First-principles data

Compound; Space group; Case; Theory; Remark; Result; experiment
B₂NP; Amm2; -1.5% uniaxial deformation along [100]; PBE+D3; -; volume 10.6 Å³/atom; -
zinc-blende ZnO; -; -; DFT-PBEsol; -; "density 5.735 g/cm³; mean distance to the nearest neighbour 1.971 Å; lattice constant a 4.551 Å; mean distance from the O site to its 4 nearest neighbours 1.971 Å"; "a = 4.47 Å (zinc-blende); ZnO (zincite, P63mc): density = 5.675 g/cm³ (at STP)"
NiAl₃; P6̄m2; -; PET-OMAD-S (machine-learned potential); -; bulk modulus 108 GPa; -
B2 PdCu; Pm3̄m; -; DFT (r2SCAN); -; energy of formation -0.13 eV/atom; formation enthalpy = -25.3 kJ/mol
CrSi₂; P6₄22; -; PET-OMAD-S (machine-learned potential); -; bulk modulus 201 GPa; bulk modulus = 172 GPa (single crystal)
CaZnO₂; I4₁/amd; -; SevenNet-0 (machine-learned potential); -; "shear modulus (Hill average) 48.15 GPa; Young's modulus (Hill average) 127.3 GPa; elastic constant C11 165.7 GPa; elastic constant C12 62.49 GPa; elastic constant C13 98.60 GPa; elastic constant C33 271.8 GPa"; -
VMoC; P3m1; -; DFT-PBEsol; -; phonon-limited resistivity at 300 K 11.1 μΩ cm; -
ceria (CeO₂); Fm3̄m; (001) in-plane biaxial strain of +2.25%, no out-of-plane cell relaxation; DFT (r2SCAN); doubtful; mean electron mass 3.57 m_e; -
BaAlGeH; P3m1; (0001) in-plane biaxial strain of +2%, no out-of-plane cell relaxation; DFT (r2SCAN); doubtful; hole mass (harmonic mean over directions) 0.757 m_e; -
hcp Y; -; -; DFT-PBEsol; -; volume 31.2 Å³/atom; volume = 33.79 Å³/atom (diffraction)
hcp Os; -; under 6 GPa; DFT-PBEsol; -; "lattice constant a 2.716 Å; lattice constant c 4.293 Å; density 23.05 g/cm³; mean distance to the nearest neighbour 2.658 Å; shortest distance from Os to its first shell of neighbours 2.658 Å; longest distance from Os to its first shell of neighbours 2.716 Å"; "Os (P63/mmc) at ambient pressure: density = 22.5 g/cm³ (at STP); Os (hcp, P63/mmc) at ambient pressure: a = 2.735, c = 4.319 Å (293 K)"
β-Si₃N₄; P6₃/m; relaxed from P63; PET-OMat-S (machine-learned potential); -; energy of formation -1.16 eV/atom; formation enthalpy = -828 kJ/mol (powder, 298.15 K, fluorine combustion calorimetry)
rock-salt HfC; Fm3̄m; -; DFT-PBE; -; volume 12.6 Å³/atom; -
Hf₄Ni₄Sn₃Ge; P4̄3m; -; DFT-PBEsol; -; energy of formation -0.70 eV/atom; -
γ-TiAl; P4/mmm; -; vdW-DF; -; "density of states within about 0.2 eV of the Fermi level 0.901 states/eV per atom; mean Fermi velocity 3.657 10⁵ m/s"; -
TaGeC2; R3m; -; DFT-PBEsol; -; "elastic constant C13 87.78 GPa; elastic constant C33 358.4 GPa; elastic constant C44 47.87 GPa; Drude plasma energy (mean over directions) 4.133 eV; Drude plasma energy (in the basal plane) 3.899 eV; Drude plasma energy (along c) 4.566 eV"; -